According to LDA, tetragonal Ga3NaK [I4/mmm] has a volume per atom of 24 Å^3/atom.
At the GGA-PBE level, Mo3TlTe3 [P63/m] shows a volume per atom of 28 Å^3/atom. In the lab, it shows a volume of 25.20 Å³/atom (diffraction).
At the PET-OMat-S+D3(BJ) (machine-learned potential) level, monoclinic HgCd3SeTe3 [Cm] shows a volume per atom of 33 Å^3/atom.
According to Tersoff (force field), zinc-blende gallium arsenide has a volume per atom of 23 Å^3/atom. Experiment gives it a volume of 22.59 Å³/atom (diffraction).
At the GGA-PBEsol level, Ge2N2O [Cmc21] shows a volume per atom of 14 Å^3/atom. In experiments on it, the volume is 13.68 Å³/atom (diffraction).
According to MACE-MPA-0 (machine-learned potential), NiWO4 [P2/c] has a volume per atom of 11 Å^3/atom. When NiWO4 (P2/c) is measured, the volume is 10.65 Å³/atom (diffraction).
According to PET-OMAD-S (machine-learned potential), CuPt-ordered Ga2PAs [R3m] has a volume per atom of 22 Å^3/atom.
At the GGA-PBEsol level, monoclinic Si2SnGe [Pm] shows a volume per atom of 25 Å^3/atom.